Simulation summary

chalcostibite CuSbS2; rev-vdW-DF2; ΔEf: -0.36 eV/atom; vs expt.: formation enthalpy -126.9 kJ/mol (powder, 298 K, EMF with a Cu+ solid electrolyte)
NiAgCu6 [P2/m], at 2.5 GPa; r²SCAN; unit cell dimension a: 4.399 Å; cell length b: 2.599 Å; unit-cell edge length c: 8.480 Å; mass per unit volume: 9.564 g cm⁻³; average distance from each atom to its closest neighbor: 2.491 Å; minimum distance from Cu to its nearest neighbors: 2.446 Å
HfSn4S8Se2 [P3m1]; r2SCAN+rVV10; computed Eg: 0.89 eV
AgZn4As3 [#166]; PBEsol; atomic volume: 18.7 Å³ per atom
Ti2PtSe6 [#12]; rVV10; average DOS within approximately ±0.2 eV of the Fermi level: 0.210 states/eV per atom
Nb4W3Mo2 [#164]; MS1; atomic volume: 16.5 Å³ per atom
Hg4SSeTe2 [#1]; PBEsol; total energy with respect to the I-42m-ordered phase: -3.936 meV atom⁻¹
Pd3Co [#194], +0.75% (0001) biaxial strain; PBEsol; unit cell dimension a: 5.423 Å; unit-cell edge length c: 4.352 Å; mass per unit volume: 11.33 g cm⁻³; average distance from each atom to its closest neighbor: 2.660 Å; minimum distance from Pd to its nearest neighbors: 2.659 Å; longest Pd–neighbour distance in the first coordination sphere: 2.764 Å
Co2CuAl4 [R-3m]; MACE-MPA-0 (machine-learned potential) (remark: without LO-TO splitting); top zone-centre optical mode: 336 cm⁻¹
Os2Fe4GaSn [#38], (010) in-plane biaxial strain of +2.4%, no out-of-plane cell relaxation; LAK; average DOS within approximately ±0.2 eV of the Fermi level: 0.438 states/eV per atom; near-EF spin polarization: -25.38 %; maximum atom-resolved spin moment: 2.980 μ_B
K2SrCd2Te4 [#12], (010) in-plane biaxial strain of -2.4%, no out-of-plane cell relaxation; HSE06; computed Eg: 2.00 eV
HfTi3C2N2 [#47], +0.5% (001) biaxial strain; MACE-MPA-0 (machine-learned potential); atomic volume: 10.5 Å³ per atom
Cu2CrGaO4 [#164], moments aligned in the same direction; r²SCAN; maximum atom-resolved spin moment: 2.894 μ_B
Ni5Cu [#187]; r²SCAN; unit cell dimension a: 2.459 Å; unit-cell edge length c: 12.25 Å; mass per unit volume: 9.242 g cm⁻³; average distance from each atom to its closest neighbor: 2.456 Å
B5AlN4P2 [#146]; HSE06; computed Eg: 3.30 eV
SnAs4Se7 [#164]; BEEF-vdW; ΔEf: -0.13 eV/atom